Compound & Symmetry & Case & Theory & Remark & Result & experiment \\
\hline
cubic perovskite RbCaH$_{3}$ & - & biaxially strained by +0.8% in the (001) plane & LDA & doubtful & orientationally averaged effective hole mass (harmonic average) 1.448 m_e & - \\
Mn2Ga5 & P4/mbm & - & r2SCAN & - & volume per atom 14.9 A^3/atom & volume 15.19 Å³/atom (293 K, diffraction) \\
Ca$_{2}$AuO$_{2}$Cl & R$\bar{3}$m, rhombohedral & biaxially strained by +2% in the (0001) plane & LDA & - & calculated band-gap energy 2.65 eV & - \\
ordered ZrS$_{1.5}$Se$_{0.5}$ & Fmm2, orthorhombic & at 12 GPa & rVV10 & - & density of electronic states g(E) within roughly 0.2 eV on either side of the Fermi level 0.442 states/eV per atom & - \\
K$_{3}$NbO$_{2}$SeS & Cmm2, orthorhombic & - & HSE06 & - & E$_{f}$ -1.83 eV/atom & - \\
C12H8AgN5O3 & C2 & - & rVV10 & doubtful & electron effective mass m* 2.65 m_e & - \\
TlAlPAs & I4$_{1}$md, tetragonal & in the unit cell of ScAlPAs & HSE06 & - & calculated band-gap energy 0.00 eV & - \\
ZrPtSSe3 & Pm & - & HSE06+D3 & - & bulk elastic modulus 32 GPa & - \\